First-principles data

## hexagonal thulium osmium telluride Tm2OsTe (#194)
PBEsol results
ΔHf: -0.54 eV per atom

## rhombohedral TiK2Rb2SiF12 (#166)
r2SCAN results
ΔHf: -3.46 eV per atom

## monoclinic strontium indium nitride Sr2In3N2 (#11)
r2SCAN results
ΔHf: -0.52 eV per atom

## In2Ge2S3 (P3m1)
r2SCAN+rVV10 results
ΔHf: -0.51 eV per atom

## triclinic gallium molybdenum oxide GaMoO2 (#2)
r2SCAN results
ΔHf: -1.63 eV per atom

## Pd2AuGaO5 (Pmmm)
r2SCAN results
ΔHf: -0.72 eV per atom

## monoclinic calcium manganese sulfide CaMnS2 (#15)
r2SCAN+rVV10 results
ΔHf: -1.74 eV per atom

## rhombohedral Sr3LuB3O9 (#148)
HSE06 results
ΔHf: -3.04 eV per atom

## triclinic copper hafnium oxide Cu2HfO3 (#2)
r2SCAN results
ΔHf: -2.05 eV per atom

## triclinic Ge2Si3Se5 (#2)
r2SCAN+rVV10 results
ΔHf: -0.34 eV per atom

## monoclinic niobium rhenium zinc silicide Nb4ReZnSi9 (#5)
r2SCAN results
ΔHf: -0.43 eV per atom

## Y5SiP3 (R3m)
HSE06 results
ΔHf: -1.35 eV per atom

## orthorhombic Te2Se2O3 (#19)
r2SCAN+rVV10 results
ΔHf: -0.65 eV per atom

## Li2Ti2VN5 (C2/c)
r2SCAN results
ΔHf: -1.36 eV per atom

## orthorhombic strontium copper oxide Sr2CuO3 (#71)
r2SCAN+U results
ΔHf: -2.38 eV per atom

## cubic hafnium nickel hydride HfNi3H (#221)
r2SCAN results
ΔHf: -0.23 eV per atom

## orthorhombic Dy-Pt-Au compound DyPtAu (#62)
r2SCAN results
ΔHf: -1.08 eV per atom

## Sc3C4 (P4/mmm)
r2SCAN results
ΔHf: -0.55 eV per atom

## tetragonal zirconium germanide Zr2Ge3 (#119)
r2SCAN results
ΔHf: -0.71 eV per atom

## RbTlI2Br2 (Ama2)
HSE06 results
ΔHf: -0.96 eV per atom

## Ca2NiMoO6 (R3)
r2SCAN+U results
ΔHf: -2.37 eV per atom

## triclinic yttrium bismuth nickel oxide Y2BiNiO6 (#1)
r2SCAN+U+rVV10 results
ΔHf: -2.56 eV per atom

## MoNSeO7 (P21)
r2SCAN+rVV10 results
ΔHf: -1.08 eV per atom

## orthorhombic PtGe
r2SCAN results
ΔHf: -0.47 eV per atom
observed: formation enthalpy -91 kJ/mol (by direct synthesis calorimetry)